Calculated properties

| compound | space group | case | method | remark | work function [eV] | measured |
|---|---|---|---|---|---|---|
| TiS | - | (11-20) surface slab, thickness ~11 Å, Te replacing the outermost S atoms | AM05 | - | 3.63 | - |
| Ag<sub>2</sub>CuSn | P2<sub>1</sub>/m | (010) face, film thickness 6.9 Å | r2SCAN meta-GGA | - | 4.50 | - |
| ordered Sc<sub>0.5</sub>In<sub>0.5</sub>N | R-3m | (11-20) face, film thickness 4.9 Å | r2SCAN meta-GGA | - | 4.13 | - |
| TiNbSi<sub>4</sub> | F222 | (110) face, film thickness 6.2 Å | DFT (PBEsol) | - | 4.23 | - |
| Al | R-3m | (10-11) face, film thickness 5.8 Å | r²SCAN+D4 | - | 4.27 | Al (Fm-3m): work function = 4.25 eV (approximate value) |
| Nb<sub>3</sub>Sn | - | (111) surface slab, film thickness ~7 Å | rVV10 | - | 4.77 | - |
| NaTl | Fd-3m | (001) surface, 5.8 Å film | r²SCAN+SOC | - | 2.82 | - |
| B2 NiAl | - | (110) face, film thickness 6.1 Å | DFT (PBEsol) | - | 4.79 | work function = 4.8 eV (single crystal, (110) face) |
| PtVSi | P63/mmc | (10-10) surface, 10.9 Å film | DFT (PBEsol) | - | 5.09 | - |
| RuO<sub>2</sub> | - | (100) surface slab, film thickness ~9 Å | r²SCAN+rVV10 | - | 5.79 | - |
| GeSb2Se4 | R3m | sheet, 2 layers | DFT-LDA | doubtful | 5.91 | - |
| Zr2TiN3 | Immm | (001) surface, 14.1 Å film | DFT (PBEsol) | - | 2.92 | - |
| Pd<sub>2</sub>GaSb | Pmn2<sub>1</sub> | (100) face, film thickness 3.7 Å | DFT (PBEsol) | - | 4.51 | - |
| MoSe<sub>2</sub> | - | Nb<sub>Mo</sub> center in a sheet, Nb doping level: 14.3% | DFT (PBEsol) | - | 5.48 | - |
| TiB | Pnma | (010) surface, 4.6 Å film | r2SCAN meta-GGA | - | 3.84 | - |
| D03 TaW<sub>3</sub> | - | (110) face, film thickness 9.0 Å | DFT-LDA | - | 4.96 | - |
| beta-MoSi2 | P6222 | (0001) surface, 8.8 Å film | DFT-LDA | - | 4.65 | MoSi2 (I4/mmm): work function = 4.73 eV |
| hexagonal close-packed Ni | - | (10-10) face, film thickness 4.3 Å | DFT (PBE) | - | 4.98 | Ni (fcc, Fm-3m): work function = 5 eV (photoelectric) |
| NbWO<sub>4</sub> | Cmmm | (010) face, film thickness 3.6 Å | DFT (PBE) | - | 5.09 | - |
| Pt2GeSi | Pmc21 | (010) surface, 12.0 Å film | DFT (PBE) | - | 4.52 | - |
| MoNiSi | - | (110) surface slab, about 10 Å thick, orientation given in the ordered crystal's axes, with niobium in place of the outermost molybdenum | PW91 | - | 4.42 | - |
| Nb<sub>3</sub>VN<sub>4</sub> | P-6m2 | (11-20) face, film thickness 5.8 Å | DFT (PBE) | - | 3.45 | - |
| NbZrCN | P4/mmm | (110) surface, 6.7 Å film | DFT (PBEsol) | - | 2.96 | - |
| Co | Fm-3m | (111) surface, 6.1 Å film | DFT (PBE) | - | 4.97 | Co (fcc, Fm-3m): work function = 5 eV |
| B2 CoFe | Pm-3m | (110) surface, 6.0 Å film | WC | - | 4.72 | - |
| InSe | Pnnm | (010) surface, 5.5 Å film | DFT (PBEsol) | - | 4.60 | InSe (R3m): work function = 4.5 eV ((001) face, XPS secondary-electron cutoff) |
| ordered Sn<sub>0.5</sub>Ge<sub>0.5</sub>Se<sub>2</sub> | - | In<sub>Ge</sub> center in a sheet, In doping level: 25% | DFT-LDA | - | 6.06 | - |
| fcc Au | - | (311) face, film thickness 8.6 Å | r²SCAN+D4 | - | 5.02 | Au (Fm-3m): work function = 5.22 eV |
| half-Heusler LuPtBi | F-43m | (110) face, film thickness 11.5 Å | DFT (PBE) | - | 3.72 | - |
| Ba<sub>4</sub>HgCdSn<sub>2</sub> | R-3m | (10-10) face, film thickness 5.2 Å | r²SCAN+rVV10 | - | 2.31 | - |
| VOCl | Pmmn | 2D slab, number of layers: 2 | PBE+D3(BJ) | - | 5.17 | - |
| PdNb<sub>2</sub>S<sub>6</sub> | C2/m | 2D slab, number of layers: 2 | DFT-LDA | - | 5.71 | - |